1. trigonal BiCl₆MgRb (P312), at p = 3 GPa: r2SCAN median energy of the optical transitions 9.179 eV
2. orthorhombic As₃La₄PPd₂Pt₂ (Pmm2): HSE06 (remark: doubtful: it includes the strain energy of another functional's geometry) energy relative to the Imm2 order 0.193 meV/atom
3. orthorhombic AgCuNi₄ (Amm2): r2SCAN density 9.485 g/cm³, mean distance to the nearest neighbour 2.463 Å, lattice constant a 4.123 Å, lattice constant b 7.893 Å, lattice constant c 4.370 Å, mean distance from the Ni site to its 12 nearest neighbours 2.552 Å
4. monoclinic Cl₅MnSc (C2/c), ↑↑ spin arrangement: HSE06 calculated band gap 4.4 eV
5. Rh3Ga (Fm-3m): OFR2 net moment 0.4 μB/atom
6. trigonal La₂S₂Te (P3̄m1): PBEsol energy of formation -2.0 eV/atom
7. cubic Ag₂AlY (Fm3̄m): PBEsol volume 19 Å³/atom
8. monoclinic Ge₄Se₅Sn (C2/m), -0.5% uniaxial deformation along [100]: HSE06 calculated band gap 0.0 eV
9. cubic AlC₄LiN₄ (P4̄3m): WC Poisson's ratio (Hill average) 0.445, longitudinal speed of sound in a polycrystal 5.197 km/s, transverse speed of sound in a polycrystal 1.638 km/s, elastic Debye temperature 200.2 K
10. tetragonal Mo₃Ru₄Ti (I4/mmm): r2SCAN density 10.46 g/cm³, mean distance to the nearest neighbour 2.641 Å, lattice constant a 4.119 Å, lattice constant c 13.85 Å, mean distance from the Mo site to its first shell of neighbours 2.847 Å
11. monoclinic C₃LuTi₃ (Cc): SevenNet-l3i5 (machine-learned potential) volume 13 Å³/atom
12. CsCl-type SrSe (Pm-3m): PET-OMat-S+D3(BJ) (machine-learned potential) volume 27 Å³/atom; vs measured: SrSe (Fm-3m): volume = 30.23 Å³/atom (diffraction)
13. monoclinic AlBi₄InSe₈ (P2/m), +1% uniaxial deformation along [100]: r2SCAN longest distance from In to its first shell of neighbours 2.828 Å, mean transverse strain -0.398 %
14. trigonal O₆SrTeZr (P312): LDA hole mass (harmonic mean over directions) 4.998 m_e
15. Fe2Co9Pd (P3m1), +2% uniaxial strain along [0001], other dimensions held: r2SCAN density of states within about 0.4 eV of the Fermi level 0.778 states/eV per atom, spin polarisation near the Fermi level -66.10 %, largest spin moment on one atom 2.866 μB
16. trigonal Fe₄HfTi (P3̄m1): MACE-MPA-0 (machine-learned potential) shear modulus (Hill average) 62.63 GPa, Young's modulus (Hill average) 165.6 GPa, elastic constant C11 245.6 GPa, elastic constant C12 116.8 GPa, elastic constant C13 102.3 GPa, elastic constant C33 264.0 GPa
17. monoclinic NSbSe (P2₁/c): r2SCAN+D3(BJ) mean electron mass 0.73 m_e
18. CoPd4Ni2Fe (P4mm): EAM (force field) (remark: without LO-TO splitting) top optical phonon 253 cm-1
19. tetragonal Co₂Fe₂MnPd (P4mm): PBEsol (remark: doubtful: it relaxed to a cell whose proportions differ from the given one's by over 8%) bulk modulus 194 GPa
20. alpha-lithium antimonide, +3.6% (0001) biaxial strain: optB88-vdW energy relative to the unstrained cell 12.57 meV/atom, mean in-plane stress, positive in tension 2.572 GPa
21. C11b niobium disilicide, under +4.5% shear between [100] and [001]: LDA density of states within about 0.2 eV of the Fermi level 0.323 states/eV per atom, mean Fermi velocity 6.619 10⁵ m/s, energy relative to the unstrained cell 16.75 meV/atom, shear stress 8.469 GPa
22. tetragonal PtRu₂Zr₃ (P4/mmm), +1% (001) biaxial strain: r2SCAN volume 18 Å³/atom
23. monoclinic BrI₁₁Pb₄Sr₂ (Pm): rVV10 energy of formation -1.4 eV/atom
24. tetragonal Cu₆MnTa (P4/mmm): PBEsol+DMFT largest lasting moment of a d shell in the paramagnet 3.386 μB, largest instantaneous moment of a d shell 3.541 μB